Calculated properties

* rhombohedral Ga3Al2N3P2 in R3m, No. 160: r²SCAN electronic density of states near the Fermi level (within about 0.2 eV) 0.056 states/eV per atom
* RbTl2NbSe4 in I-42m: r²SCAN direction-averaged hole mass mh (harmonic mean) 0.569 m0
* monoclinic Cu2CdSnSSe3 in Cm, No. 8, uniaxially strained by +3% along [010], zero transverse strain: HISS theoretical minimum direct band gap 1.231 eV, total energy per atom referenced to zero strain 6.829 meV atom⁻¹, uniaxial normal stress (compression negative) 3.042 GPa
* orthorhombic ScGaAlN3 in Imm2, No. 44: LDA direction-averaged hole mass mh (harmonic mean) 0.538 m0, GH 143.9 GPa, aggregate Young's modulus Y (VRH) 359.6 GPa, isotropic Poisson ratio (VRH) 0.249, polycrystalline longitudinal sound velocity 8.968 km/s
* hexagonal Sr2Cu2SiGe in P-6m2, No. 187: HSE B0 56 GPa
* orthorhombic Mo2InGaO8 in Imm2, No. 44: rVV10 (remark: doubtful: it includes the strain energy of another functional's geometry) ΔHf -1.9 eV/atom
* hexagonal Nb3CoAl3Ge2 in P-62m, No. 189: HSE theoretical E_gap 0.0 eV
* D022 niobium trialuminide: r²SCAN volume 16 Å3/atom
* cubic NbRu2In in Fm-3m, No. 225: HSE (remark: doubtful: it includes the strain energy of another functional's geometry) ΔHf -0.5 eV/atom
* InGaBP3 in P3m1, -1% uniaxial strain along [0001]: GGA-PBEsol lowest Γ-point phonon frequency excluding acoustic modes (imaginary reported as negative) 53.65 cm-1, orientation-averaged phonon thermal conductivity at room temperature 7.870 W m-1 K-1, basal-plane (⊥ c) lattice thermal conductivity at room temperature 8.109 W m-1 K-1, κL,c(300 K) 7.391 W m-1 K-1, average κL at room temperature (isotopically pure) 7.949 W m-1 K-1
* Ga3AlN4 in I-42m, +1.2% biaxial strain in the (001) plane: PET-MAD-S 1.6 (machine-learned potential) volume 11 Å3/atom
* trigonal LuInW2O8 in P-3m1, No. 164, constrained to the ScInW2O8 lattice: HSE ⟨dNN⟩ 1.894 Å, average Lu-site bond length (6 nearest neighbors) 2.185 Å
* tetragonal CdNiSnSe4 in I-4, No. 82, constrained to the CdZnSnSe4 lattice: r²SCAN (remark: doubtful: the run may have ended in a false, metastable or unconverged electronic or spin state) theoretical E_gap 0.0 eV
* trigonal Mo3S3Se2Te in P3m1, No. 156, +0.8% uniaxial strain parallel to [1-100]: HSE06+D3(BJ) total energy per atom referenced to zero strain 0.769 meV atom⁻¹, uniaxial normal stress (compression negative) 1.633 GPa
* Ba6SrCa2Zn3 in Cmm2: PET-OMAD-S (machine-learned potential) volume 40 Å3/atom
* tetragonal PbCl2F in I4/mmm, No. 139: HISS direction-averaged hole mass mh (harmonic mean) 0.454 m0
* orthorhombic Rb2PtO2 in Immm, No. 71: GGA-PBEsol static relative permittivity 10
* monoclinic K2GaCoO4 in Pm, No. 6, constrained to the K2AuCoO4 lattice: r²SCAN+rVV10 maximum local spin moment 1.740 μ_B
* rhombohedral Pt2Co3 in R-3m, No. 166, constrained to the Pt2Cu3 lattice: r²SCAN lowest Γ-point phonon frequency excluding acoustic modes (imaginary reported as negative) -69.61 cm-1
* magnesium aluminium oxide spinel in Fd-3m, No. 227, -4.5% uniaxial strain parallel to [111]: rigid-ion Morse (force field) total energy per atom referenced to zero strain 18.12 meV atom⁻¹, uniaxial normal stress (compression negative) -13.43 GPa
* tetragonal InGaAl2Sb4 in P-4m2, No. 115: PET-OMAD-S (machine-learned potential) lowest Γ-point phonon frequency excluding acoustic modes (imaginary reported as negative) 42.18 cm-1
* cubic InYAuAg in F-43m, No. 216: LDA (remark: without LO-TO splitting) highest Γ-point phonon frequency 166 cm-1
* rhombohedral Au2In3Sn in R3m, No. 160: r²SCAN lattice constant a 4.662 Å, length of lattice vector c 22.99 Å, crystallographic density Dx 9.866 g cm⁻³, ⟨dNN⟩ 2.847 Å
* orthorhombic Mg5TiAl2 in C222, No. 21: optB86b-vdW volume 20 Å3/atom
* BaCu3B2 in P6/mmm: r²SCAN electronic density of states near the Fermi level (within about 0.2 eV) 0.375 states/eV per atom, direction-averaged Drude plasma frequency 4.635 eV, unscreened plasma energy in the basal plane 4.574 eV, unscreened plasma frequency along c 4.754 eV, orientation-averaged ρλ product 13.50 10⁻¹⁶ Ω m², basal-plane resistivity scaling figure of merit (ρ0λ) 14.17 10⁻¹⁶ Ω m²
* tetragonal Sc2NbZn in P4/mmm, No. 123: BLYP (remark: doubtful: it includes the strain energy of another functional's geometry) ΔHf -0.1 eV/atom
* tetragonal AlZr2Ti in P4/mmm, No. 123: GGA-PBEsol ΔHf -0.2 eV/atom
* orthorhombic Sc3Pt2Al in Immm, No. 71, under biaxial strain of -2% in the (001) plane: MACE-MPA-0 (machine-learned potential) (remark: without LO-TO splitting) highest Γ-point phonon frequency 368 cm-1
* orthorhombic tungsten diboride in Pmmn, No. 59: TM theoretical E_gap 0.0 eV [experimental value: WB2 (P63/mmc): band gap 0 eV (metallic, no gap)]
* trigonal TiSnPtS6 in P3m1, No. 156, [1-100]–[11-20] shear strain: +5.4%: LDA (remark: doubtful: the gap is so narrow that the bands may be crossed or inverted) theoretical E_gap 0.1 eV
* Ti2CoGa3 in P4/mmm: PET-OMat-S (machine-learned potential) maximum zone-centre phonon frequency ω_max of the modelled cell 286.9 cm-1
* tetragonal ScZr3Sn2 in P-4m2, No. 115: MS0 volume 23 Å3/atom